First-principles data

Formula, Symmetry, Case, Functional, Remark, Result, measured
tetragonal MoCs2F5, P4/mmm, -, HISS, not the ground state, maximum spin magnetic moment on a single atom 1.990 Bohr magnetons, -
rhombohedral InCrBi2O6, R3, -, B3PW91, -, maximum spin magnetic moment on a single atom 2.837 Bohr magnetons, -
rhombohedral manganese disulfide, R-3m, -, r2SCAN, -, maximum spin magnetic moment on a single atom 3.108 Bohr magnetons, "MnS2 (pyrite, Pa-3): ordered moment = 5 μB (for Mn)"
Mn5S4Se, Cm, on the lattice of Cd5S4Se, PBEsol, -, maximum spin magnetic moment on a single atom 4.464 Bohr magnetons, -
cubic GaVF3, Pm-3m, -, r2SCAN, doubtful: the result may have an error that comes from the set-up or the analysis, maximum spin magnetic moment on a single atom 2.377 Bohr magnetons, -
rhombohedral RuNaF6, R-3, -, r²SCAN+rVV10, -, maximum spin magnetic moment on a single atom 2.188 Bohr magnetons, -
orthorhombic manganese telluride, Cmc2_1, +0.8% [100] uniaxial strain, PBEsol+SOC, -, maximum spin magnetic moment on a single atom 4.027 Bohr magnetons; maximum absolute site-resolved orbital moment m_orb 0.036 Bohr magnetons, "unstrained MnTe (NiAs type, P63/mmc): ordered moment = 5 μB (for Mn)"
rhombohedral VLa2CaO6, R-3, -, PBEsol, -, maximum spin magnetic moment on a single atom 0.774 Bohr magnetons, -
Gd2Si2O7, C2/m, at 5 GPa, BEEF-vdW, -, maximum spin magnetic moment on a single atom 6.761 Bohr magnetons, -
SbCrF6, R-3, -, HSE06, doubtful: it relaxed to a cell whose proportions differ from the given one's by over 8%, maximum spin magnetic moment on a single atom 2.598 Bohr magnetons, -
rhombohedral chromium silicon telluride, R-3, +2.4% [1-100] uniaxial strain, r²SCAN+rVV10, -, maximum spin magnetic moment on a single atom 3.330 Bohr magnetons, "unstrained CrSiTe3 (rhombohedral van der Waals layered, R-3): ordered moment = 2.8 μB (single crystal, for Cr, 2 K, isothermal magnetization)"
tetragonal TbNaO2, I4_1/amd, biaxially strained by +0.5% in the (001) plane, HSE06, -, maximum spin magnetic moment on a single atom 5.883 Bohr magnetons, -
trigonal VZnF6, P312, in the unit cell of ZnNbF6, HSE06, -, maximum spin magnetic moment on a single atom 0.966 Bohr magnetons, -
tetragonal ZnMnSe2, P-4m2, -, rVV10+SOC, not the ground state, maximum spin magnetic moment on a single atom 4.207 Bohr magnetons; maximum absolute site-resolved orbital moment m_orb 0.018 Bohr magnetons, -
trigonal RuLiF6, P312, biaxially strained by -1.2% in the (0001) plane, LDA, -, maximum spin magnetic moment on a single atom 1.482 Bohr magnetons, -
monoclinic wolframite-type CuWO4, P2/c, "+3% biaxial strain in the (010) plane, other dimensions held", PBEsol, not the ground state, maximum spin magnetic moment on a single atom 0.611 Bohr magnetons, "unstrained CuWO4 (triclinic cuproscheelite, P-1): ordered moment = 0.67 μB (for Cu)"
fluorite-type CrO2, Fm-3m, -, SCAN+rVV10, -, maximum spin magnetic moment on a single atom 2.232 Bohr magnetons, -
stannite MnCu2GeSe4, -, -, SCAN, -, maximum spin magnetic moment on a single atom 4.357 Bohr magnetons, -
trigonal Fe2SrO6, P-31m, in the unit cell of SrRu2O6, OFR2, -, maximum spin magnetic moment on a single atom 2.360 Bohr magnetons, -
hexagonal MnCd2S3, P6_3mc, biaxially strained by +3% in the (11-20) plane, LDA+U, not the ground state, maximum spin magnetic moment on a single atom 4.547 Bohr magnetons, -
orthorhombic copper germanate, -, biaxially strained by -1% in the (001) plane, HSE03, not the ground state, maximum spin magnetic moment on a single atom 0.771 Bohr magnetons, -
cubic Ga5CuO8, F-43m, -, HSE06, -, maximum spin magnetic moment on a single atom 0.000 Bohr magnetons, -
tetragonal MnFr2I2Cl4, I4/mmm, biaxially strained by -0.5% in the (001) plane, PBEsol, -, maximum spin magnetic moment on a single atom 2.903 Bohr magnetons; ΔE vs. the undeformed cell 0.116 meV/atom; avg. in-plane stress (+ = tension) -0.113 GPa, -
monoclinic OsHBr6, C2/m, pressurized to 2 GPa, LDA, -, maximum spin magnetic moment on a single atom 1.138 Bohr magnetons, -
monoclinic V3Ba2O9, P2_1, biaxially strained by +1% in the (001) plane, HSE12, -, maximum spin magnetic moment on a single atom 0.788 Bohr magnetons; ΔE vs. the undeformed cell 1.053 meV/atom; avg. in-plane stress (+ = tension) 1.113 GPa, -
stannite-type CuMn2InSe4, I-42m, -2.25% biaxial strain in the (001) plane, PBEsol, -, maximum spin magnetic moment on a single atom 3.970 Bohr magnetons; ΔE vs. the undeformed cell 3.736 meV/atom; avg. in-plane stress (+ = tension) -1.136 GPa, -
monoclinic MnAgO2, C2/m, -, mBEEF, not the ground state, maximum spin magnetic moment on a single atom 3.740 Bohr magnetons, -
monoclinic ZnVBr4, C2/m, in the unit cell of VCdBr4, HSE06+D3(BJ), -, maximum spin magnetic moment on a single atom 2.721 Bohr magnetons, -
tetragonal erbium oxyfluoride, P4/nmm, -, HLE17, -, maximum spin magnetic moment on a single atom 2.625 Bohr magnetons, -
Co2Mn3O8, P63mc, -, BEEF-vdW, not the ground state, maximum spin magnetic moment on a single atom 2.611 Bohr magnetons, -
defect chalcopyrite manganese thiogallate, -, biaxially strained by +1.5% in the (001) plane, rVV10+U, -, maximum spin magnetic moment on a single atom 4.527 Bohr magnetons, -
triclinic copper metavanadate, P-1, -0.5% [001] uniaxial strain, HSE06, -, maximum spin magnetic moment on a single atom 0.768 Bohr magnetons; ΔE vs. the undeformed cell 0.077 meV/atom; stress along the uniaxial loading direction (positive for tension) -0.325 GPa, "unstrained CuV2O6 (triclinic, P-1): ordered moment = 0.72 μB (for Cu, 0 K, powder neutron diffraction with NMR extrapolation)"